Computed values

Calculations on Cd2HgF6 in P-3m1 (+3% biaxial strain in the (0001) plane, other dimensions held) with HSE06@PBE yield a calculated lowest direct bandgap of 3.911 eV.
With HSE06, we obtain for a sheet of ZrSe2 a calculated lowest direct bandgap of 1.917 eV.
With PBEsol, we obtain for Ba4HfO6 in R-3c (+1% biaxial strain in the (0001) plane) a calculated lowest direct bandgap of 2.997 eV.
Calculations on delta-CsPbI3 with PBE+D3(BJ) yield a calculated lowest direct bandgap of 2.508 eV.
With PBE, we obtain for Cs2InScBr6 in #225 a calculated lowest direct bandgap of 2.222 eV.
With rSCAN, we obtain for ordered Hf0.5Zr0.5Cl4 in #3 a calculated lowest direct bandgap of 4.048 eV.
Calculations on SrTiO3 in #160 with GW (G0W0 from PBE) yield a calculated lowest direct bandgap of 3.944 eV. Measurements on SrTiO3 (cubic perovskite, Pm-3m) find a smallest direct gap of 3.77 eV (single crystal, 300 K, spectroscopic ellipsometry).
Calculations on ordered GaSe0.5S0.5 in #164 with HSE06@PBE yield a calculated lowest direct bandgap of 2.011 eV.
With PBE+D3(BJ), we obtain for Bi2TeI in #166 (-3.6% biaxial strain in the (0001) plane, other dimensions held) (remark: doubtful: the gap is so narrow that the bands may be crossed or inverted) a calculated lowest direct bandgap of 0.023 eV.
Calculations on SnWO5 in #9 (-2% uniaxial strain along [010]) with HSE06@PBE yield a calculated lowest direct bandgap of 3.478 eV.
With GW (G0W0 from PBE), we obtain for BiSbSeTe2 in #160 (remark: doubtful: the gap is so narrow that the bands may be crossed or inverted) a calculated lowest direct bandgap of 0.121 eV.
Calculations on ordered Hf0.5Ti0.5O2 in #119 (+2% uniaxial strain along [001], other dimensions held) with GW (G0W0 from PBE) yield a calculated lowest direct bandgap of 4.247 eV.
With PBE, we obtain for CuPt-ordered InGaP2 in R3m (at 0.5 GPa) a calculated lowest direct bandgap of 0.770 eV. As measured, Ga0.5In0.5P (CuPt-ordered, R3m) at ambient pressure has a band gap of 1.85 eV (298 K, ordered alloy, smallest gap observed).
With HSE06@PBE, we obtain for Ga4TeSeS2 in #156 (+0.5% biaxial strain in the (0001) plane) a calculated lowest direct bandgap of 0.946 eV.
Calculations on K2Zn6O7 in #136 (-0.8% biaxial strain in the (001) plane) with PBEsol yield a calculated lowest direct bandgap of 0.832 eV.
With HSEsol, we obtain for a 2D slab of Sc2Se2Te (+3.6% biaxial strain in its plane) a calculated lowest direct bandgap of 2.422 eV.
Calculations on a 2D slab of ordered Sn0.5Ge0.5Se (+0.8% uniaxial strain in its plane, at right angles to a shortest lattice vector) with HSE06 (remark: doubtful: the k-points may have missed a band edge, or a crossing of bands) yield a calculated lowest direct bandgap of 1.515 eV.
Calculations on Ge2Y2Te5 in #164 (-1.5% uniaxial strain along [1-100], other dimensions held) with GLLB-SC yield a calculated lowest direct bandgap of 1.455 eV.
With r2SCAN, we obtain for Li2YInO4 in #119 a calculated lowest direct bandgap of 3.724 eV.
With PBE, we obtain for Al2O3 in R-3 a calculated lowest direct bandgap of 5.912 eV. As measured, Al2O3 (α, R-3c) has a band gap of 8.7 eV (single crystal).
Calculations on Cd4S2SeTe in #8 (-3% biaxial strain in the (001) plane) with HSE06@PBE yield a calculated lowest direct bandgap of 1.051 eV.
With PBE0@PBE, we obtain for Sn2CO6 in #21 a calculated lowest direct bandgap of 4.323 eV.
With SCAN, we obtain for BeO in #216 a calculated lowest direct bandgap of 8.554 eV. Measurements on BeO (wurtzite, P63mc) find a band gap of 10.6 eV.
Calculations on PbZrO2Se in #123 (at 7.5 GPa) with PBEsol yield a calculated lowest direct bandgap of 0.878 eV.